ordered Hf0.5Ti0.5CoCuAl (space group No. 115), point defect Al_{Cu}^0, 32-atom host supercell by optPBE-vdW -> N(E) within ~0.4 eV of E_F 0.672 states/eV per atom
Ti2VSe6 (space group C2/m), sheet, 2 layers by HSE06+D3(BJ) -> theoretical band gap 0.00 eV
NiAu, film, in (001) orientation,, thickness ~14 Å, Cu replacing the outermost Au atoms by r2SCAN -> net magnetic moment μ 0.28 μ_B/atom
columbite-type SnO2, point defect Ti_{Sn}, 1 out of 8 by DD-RSH-CAM -> theoretical largest E_g near the Fermi energy 5.043 eV, theoretical gap between the highest occupied and lowest unoccupied levels 5.043 eV; vs measured: SnO2 (Pbcn): band gap = 3.74 eV (film, optical transmission)
Sc4PdNi2Cu (space group No. 166), point defect V_{Pd}^0, 32-atom supercell, elemental reference states by LDA (remark: doubtful: it includes the strain energy of another functional's geometry) -> defect formation energy 2.74 eV
LaGa3 (space group C2/m), (001) surface, 20.8 Å film by HSEsol (remark: doubtful: it includes the strain energy of another functional's geometry) -> surface formation energy 1.14 J/m2
Mn2Ga2Si(0001) slab (space group No. 164), 10.0 Å thick film by rMS-RPBEl -> theoretical band gap 0.00 eV
Hg2Zn4SeTe5 (space group No. 156), point defect V_{Te}^0 (site 2 of 5), 48-atom supercell, elemental reference states by PBEsol -> defect formation energy 1.44 eV